DFT results

r²SCAN+rVV10 predicts that RhTa (P4/nmm) has a density of electronic states g(E) within roughly 0.2 eV on either side of the Fermi level of 0.850 states/eV per atom.
r²SCAN+rVV10 gives hexagonal SrNiO3 (P63/mmc) (-3% uniaxial strain along [1-100]) (remark: doubtful) a hole conductivity effective mass (directional harmonic mean) of 3.928 m_0.
hybrid DFT (HSE06) predicts that face-centered cubic platinum (-3.6% uniaxial strain along [001], other dimensions held) (remark: doubtful: the run may have ended in a false, metastable or unconverged electronic or spin state) has a density of electronic states g(E) within roughly 0.2 eV on either side of the Fermi level of 1.274 states/eV per atom and a mean carrier speed at the Fermi energy of 5.850 10⁵ m/s.
PET-MAD-S 1.6 (machine-learned potential) gives zinc oxide (ZnO) (P3m1) (-1.2% uniaxial strain along [11-20]) an average volume per atom of 11.8 Å³ per atom. Experiment gives unstrained ZnO (P63mc) a volume of 11.80 Å³/atom (diffraction).
r²SCAN-L gives AuCuInNi (P42/mmc) (remark: doubtful: it includes the strain energy of another functional's geometry) an energy per atom referenced to the F-43m atomic arrangement of -4.169 meV/atom.
rev-vdW-DF2 gives Ag3Ba3CaPd3Sr2 (C2) (-2% biaxial strain in the (100) plane) a density of electronic states g(E) within roughly 0.4 eV on either side of the Fermi level of 0.509 states/eV per atom.
HSEsol gives Fe3Ni2PtRh2 (Cm) a calculated band gap of 0.00 eV.
DFT (PBEsol) predicts that HgZn3S4 (P3m1) (+1% biaxial strain in the (0001) plane) has a hole conductivity effective mass (directional harmonic mean) of 0.383 m_0, an elastic strain energy of 1.606 meV/atom and a direction-averaged in-plane stress σip (positive for tension) of 1.238 GPa.